Crystal  Space group  Method  Remark  Volume per atom [Å^3/atom]  experiment
CsCl-type PdCu  -  PET-OMat-S (machine-learned potential)  -  13.6  volume 13.34 Å³/atom (diffraction)
Al  Fm-3m  MEAM (force field)  -  16.5  volume 16.60 Å³/atom (diffraction)
ordered W0.75Mo0.25Si2  Cmmm  PBEsol  -  13.4  -
Bi4Sb2Se3Te6  Cm  PBE+D3(BJ)  -  31.1  -
γ-AlTi  P4/mmm  PBEsol  -  15.8  -
Ga3In3S2Se4  Cm  rev-vdW-DF2  -  26.5  -
γ-PbCsI3  -  PBE  -  48.0  volume 47.46 Å³/atom (295 K, diffraction)
Co6Pd  C2/m  PBEsol  -  11.1  -
RuNi3Si8  Pm-3m  RPBE  -  14.1  -
PAsO4  Pnma  r2SCAN+D3(BJ)  -  12.4  volume 12.71 Å³/atom (diffraction)
AlInS3  Cm  MACE-MPA-0+D3(BJ) (machine-learned potential)  -  20.2  -
ordered Cd0.2Zn0.8S0.8Te0.2  R3m  PET-OMAD-S+D3(BJ) (machine-learned potential)  -  21.3  -
TiSrO3  P4mm  rigid-ion Morse (force field)  doubtful  12.1  TiSrO3 (Pm-3m): volume 11.91 Å³/atom (diffraction)
GeSb2SeTe3  Cm  rev-vdW-DF2  -  29.9  -
ordered Ba0.5Sr0.5FI  R-3m  PBEsol  -  31.6  -
Cu2TiMg  P4/mmm  PET-OMat-S (machine-learned potential)  -  15.1  -
NbTiSi4  F222  PET-OMAD-S (machine-learned potential)  -  14.1  -
GaP  -  GFN1-xTB (tight binding)  -  22.5  volume 20.24 Å³/atom (diffraction)
ordered Ta3Sn0.25Ge0.25Si0.5  Fm-3  r2SCAN  -  17.3  -
ordered AlAs0.5Sb0.5  P-4m2  PBE  -  26.8  -
NiRhAs  P4/nmm  SevenNet-l3i5 (machine-learned potential)  -  13.4  volume 13.05 Å³/atom (diffraction)
ordered GaSb0.5As0.25P0.25  P-42m  PBE  -  26.0  -
GeBi2Te4  R3m  rev-vdW-DF2  -  32.6  GeBi2Te4 (R-3m): volume 29.61 Å³/atom (diffraction)
RbBS3  P21/c  LDA  -  21.6  volume 23.33 Å³/atom (diffraction)
SnCuAg2  Pmmn  RPBE  -  18.7  -
Mo2SeS3  Cm  PBE+D3(BJ)  -  17.9  -
WP2  C2/m  PBE  -  14.9  volume 14.60 Å³/atom (diffraction)
ilmenite-type LiNbO3  R-3  PBE  -  11.4  volume 11.26 Å³/atom (diffraction)
PtRbCsI6  F-43m  PET-MAD-S 1.6 (machine-learned potential)  -  41.4  -
ordered BeCdSe1.5Te0.5  Pmm2  r2SCAN+D3(BJ)  -  23.5  -
ZnO  -  MACE-MPA-0 (machine-learned potential)  -  12.4  volume 11.80 Å³/atom (diffraction)
ordered Cd0.2Hg0.8S  Imm2  r2SCAN  -  26.0  -